First-principles data

At the HSE06 level, SnBi2S4 [Pnma] shows a calculated band gap Eg of 1.35 eV. Measurements on SnBi2S4 (hexagonal) find a band gap of 0.54 eV. According to r²SCAN+rVV10, NbCu2RbTe4 [Ama2] has a net magnetization of 0.00 μB/atom. According to PBEsol, a (110) slab of InWTi2Sc2 [P4/mmm] has a surface energy γ of 1.63 J/m2. According to r²SCAN+rVV10, Al2Cu2Te3Se [C2] has a ρ of 5.23 g/cm3, a ΔE vs. competing phases of 13 meV per atom and an E_coh of 3.72 eV/atom. At the r2SCAN level, lanthanum hafnium oxide pyrochlore (temperature: 300) shows a phonon thermal conductivity κph in the direction where it is highest, from the Boltzmann equation with r2SCAN at 300 K of 3.01 W/mK, an isotopically pure average lattice thermal conductivity at 300 K (r2SCAN, BTE) of 3.02 W/mK, a 4-phonon to total scattering rate ratio for heat-carrying modes (phonon BTE, r2SCAN, 300 K) of 15.0 %, a mean free path above which phonons carry half of the heat at 300 K (Boltzmann transport, r²SCAN) of 20.8 nm, a κL along a at 300 K (BTE, r2SCAN) of 3.01 W/mK and a component of the lattice thermal conductivity tensor along b at 300 K (DFT-r2SCAN, BTE) of 3.01 W/mK. According to HSE06 with spin-orbit coupling where it matters, over all directions, GaZnScCaAs2O2 [R3m] (carriers: electrons) has a me* of 0.45 m_0. According to r2SCAN, Rh3B2 [R-3c] has a modulus of rigidity of 56 GPa and a modulus of elasticity of 157 GPa. According to r2SCAN, Sc3HfN4 [Cmmm] has an RMS Fermi velocity vF,rms of 8.78 10⁵ m/s, a plasma frequency along the a axis of 5.22 eV, an unscreened plasma frequency along b of 5.02 eV and a c-axis plasma frequency of 5.21 eV. According to HSE06, LuSi3O [P-3m1] has a calculated band gap Eg of 1.08 eV. According to r2SCAN, MgSi5C5 [P3m1] has a net magnetization of 0.00 μB/atom. According to r²SCAN+rVV10, BiZn4Sb7 [P21] has an average volume per atom of 31.1 Å³/atom. At the r2SCAN level, a (100) slab of palladium aluminate [I-42d] shows a surface energy γ of 1.48 J/m2. According to r2SCAN, MnGe3O8 [Cmmm] has an average volume per atom of 9.3 Å³/atom. According to r2SCAN, Ga2Pt2O7 [P2/m] has a ΔHf of -1.28 eV/atom. At the r2SCAN level, Zr4Hf2KAs3Te6 [Amm2] shows a plasma frequency along the a axis of 0.32 eV, an unscreened plasma frequency along b of 2.76 eV, a c-axis plasma frequency of 2.73 eV and an intermediate-to-minimum plasma frequency ratio of 8.4. According to r²SCAN+rVV10 with independent particles and HSE06's gap, at long wavelengths, AlInTe2I2 [Pc] has a long-wavelength birefringence in the independent-particle approximation of 0.036 and a zero-frequency IPA refractive index n(0) of 2.44. At the Meep, on r²SCAN+rVV10 with the gap of HSE06 level, RuAsSe [P21/c] shows an ER of the wire-grid polarizer (WGP) at 365 nm of 47.6 dB and a 365 nm transmittance as a wire-grid polarizer of 48 %. At the Meep, on r²SCAN level, SrGe3Si4 [R-3m] (gap: HSE06) shows a mask-induced best-focus difference between two pitches of 13.6 nm and a contrast for dense lines and spaces on the mask of 91.6 %. At the r²SCAN+rVV10 level, the (0001) surface of Dy9H11S8 [R-3m] shows a surface energy γ of 1.38 J/m2. At the the Bethe-Salpeter equation for an X-ray absorption spectrum (on r²SCAN's bands) level, Na2CaO4 [Immm] shows an O K-edge XANES first-peak cross section (BSE) of 5.45 Mb. At the r2SCAN level, silicon carbide [P42/mnm] shows a bulk modulus B0 of 213 GPa. In experiments on SiC (zinc-blende (B3, 3C), F-43m), the bulk modulus is 221 GPa (powder, 300 K, in situ synchrotron XRD). According to r²SCAN+rVV10, AlCd2AgSe4 [I-42m] has a phonon thermal conductivity κph in the direction where it is highest, from the Boltzmann equation with r2SCAN at 300 K of 1.67 W/mK. According to r²SCAN+U+rVV10, AlGaNiO4 [Imma] has a largest atomic magnetic moment of 1.67 μB, a μ_0M_s of 0.00 T and an energy by which FM order is favored over the best competing order of -36 meV per magnetic atom. At the r2SCAN level, double perovskite Sr2AlTaO6 [Fm-3m] shows an average volume per atom of 11.8 Å³/atom.